Calculated properties

Within DFT-HSE06, NaBe4As3 (sodium beryllium arsenide) in P4/mmm, #123 is found to have a calculated band gap of 0.8 eV.
Within HLE17, 1T-HfSe2 in P-3m1 (+4.5% uniaxial strain along [1-100], other dimensions held) is found to have a calculated E_g^dir of 1.405 eV. Experimentally, unstrained HfSe2 (1T, P-3m1) has a smallest direct gap of 2.02 eV (reflectivity).
Within PET-OMAD-S (machine-learned potential), the Au-Ag-Cu-Sn compound Au2AgCu2Sn2 in C2/m, #12 is found to have a ΔE_f of 0.0 eV per atom.
the Hf-Ni-Zn compound HfNi2Zn in P4/mmm, #123 was studied in DFT-PBEsol, where its C13 equals 134.4 GPa, its C33 equals 243.4 GPa, its C44 equals 57.36 GPa, its Poisson's ratio (Voigt–Reuss–Hill average) equals 0.350, its v_L (polycrystal) equals 4.593 km s⁻¹ and its aggregate shear-wave velocity V_S equals 2.207 km s⁻¹.
HgZn2Cd2STe4 in P1 was studied in Stillinger-Weber (force field), where its V/N equals 30 Å³/atom.
Cd3S2Te in Cm, #8 (+4.5% biaxial strain in the (001) plane) was studied in DFT-r2SCAN, where its V/N equals 30 Å³/atom.
Within DFT (LDA), cubic LaNiO3 (remark: doubtful: it includes the strain energy of another functional's geometry) is found to have a ΔE_f of -2.5 eV per atom.
Within DFT-PBEsol, PdTlSe (palladium thallium selenide) in C2/m, #12 (remark: doubtful: it relaxed to a cell whose proportions differ from the given one's by over 8%; without LO-TO splitting) is found to have a highest phonon wavenumber at q = 0 (without LO–TO splitting) of 229 1/cm.
YSc2Hf3N6 (yttrium scandium hafnium nitride) in C2/m, #12 (+3% biaxial strain in the (010) plane) was studied in DFT-PBEsol, where its V/N equals 12 Å³/atom.
CoPtNi6Si8 (cobalt platinum nickel silicide) in Pm, #6 (-3% biaxial strain in the (001) plane, other dimensions held) was studied in DFT-PBEsol, where its calculated band gap equals 0.0 eV.
Within r²SCAN+D3(BJ), C14H14N4S6 in P-1, #2 is found to have a D_calc of 1.658 g/cm3, an average nearest-neighbor distance ⟨d_NN⟩ of 1.215 Å, a lattice parameter a of 4.357 Å, a b-axis lattice constant of 8.905 Å, a lattice constant c of 11.64 Å and a first-shell ⟨d⟩ at the S site of 1.683 Å.
Within DFT (LDA), the Ru-Ni-Ga compound RuNi2Ga in P4/mmm, #123 (on the lattice of FeNi2Ga) (remark: doubtful) is found to have a largest local magnetic moment (spin contribution) of 0.000 μ_B.
C22H18O2 in P-1, #2 (at 3 GPa) was studied in rVV10, where its V/N equals 8 Å³/atom. As measured, C22H18O2 (P-1) at ambient pressure has a volume of 9.35 Å³/atom (100 K, diffraction).
Within DFT-PBEsol, the Sc-Ti-Pd compound ScTiPd6 in P4/mmm, #123 is found to have a V/N of 15 Å³/atom.
Within DFT-PBEsol, Ga5Al3As8 in Cm (at 2 GPa) is found to have a V/N of 22 Å³/atom.
Within PET-OMat-S (machine-learned potential), the Lu-Pd-Al compound LuPdAl in Pnma, #62 is found to have a V/N of 19 Å³/atom.
PdTi7Ge4 (palladium titanium germanide) in P-3m1, #164 was studied in optPBE-vdW, where its density of states N(E) averaged over approximately E_F ± 0.4 eV equals 0.790 states/eV per atom.
Within PET-MAD-S 1.6 (machine-learned potential), NaSn2As2 (sodium tin arsenide) in R-3m, #166 (-1.5% uniaxial strain along [1-100]) is found to have an E_strained − E_unstrained of 1.420 meV/atom and a σ_uniaxial (tensile > 0) of -1.180 GPa.
Within DFT-r2SCAN, ordered Ta2.75Nb0.25Cr in Pm-3m, #221 (-2% uniaxial strain along [111]) is found to have a V/N of 16 Å³/atom.
MnAu2Ag6 in P-1 (-2% uniaxial strain along [100]) was studied in HISS, where its calculated band gap equals 0.0 eV.
Cs4ZnCdSb2H2 in Pm, #6 (-0.5% uniaxial strain along [001]) was studied in PBEsol+D3(BJ), where its calculated band gap equals 1.4 eV.
Within HSE12, the Ir-Rh-Al-Ga compound Ir2Rh4Al3Ga3 in Pmmm, #47 is found to have a calculated band gap of 0.0 eV.
Within DFT-r2SCAN, Hg3Zn3Se4Te2 in P3m1 is found to have a D_calc of 6.765 g/cm3, an average nearest-neighbor distance ⟨d_NN⟩ of 2.547 Å, a lattice parameter a of 4.294 Å, a lattice constant c of 21.05 Å and an average of the 4 shortest interatomic distances from the Hg site of 2.692 Å.
C10H6Ga2F4N4 in C2/m, #12 was studied in r²SCAN+D3(BJ) (remark: doubtful: it relaxed to a cell whose proportions differ from the given one's by over 8%), where its hole effective mass (harmonic mean over directions) equals 4.642 m0.
Within DFT-r2SCAN, the Co-Pt compound Co7Pt in Fm-3m, #225 (+1% biaxial strain in the (001) plane) (remark: doubtful) is found to have an E_strained − E_unstrained of 1.278 meV/atom.
Within DFT-PBEsol, Fe4CoPd2Ni in I4/mmm (+1.2% biaxial strain in the (001) plane) is found to have a V/N of 12 Å³/atom.
Nd2ScNO3 in I4mm, #107 was studied in MACE-MPA-0 (machine-learned potential), where its ΔE_f equals -2.9 eV per atom.
Within r²SCAN+rVV10, YPd2Ge2 (yttrium palladium germanide) in P4/nmm, #129 is found to have a ΔE_f of -0.8 eV per atom.
Zr2SnSSe5 in Cm, #8 was studied in r²SCAN+D3(BJ) (remark: doubtful), where its V/N equals 26 Å³/atom.
Within DFT-HSE06, SrPbW2O8 (strontium lead tungsten oxide) in I-4, #82 is found to have a calculated E_g^dir of 5.230 eV and a hole effective mass (harmonic mean over directions) of 2.167 m0.
Within DFT-PBEsol, Fe3Zn in I4/mmm is found to have a magnetic moment per atom of 1.7 μB per atom.
Within MACE-MPA-0 (machine-learned potential), WTa5Ti2 in P-4m2 is found to have a G_VRH of 52.59 GPa, a Hill Young's modulus E_H of 142.3 GPa, a C11 of 272.2 GPa, a C12 of 104.2 GPa, a C13 of 109.7 GPa and a C33 of 259.8 GPa.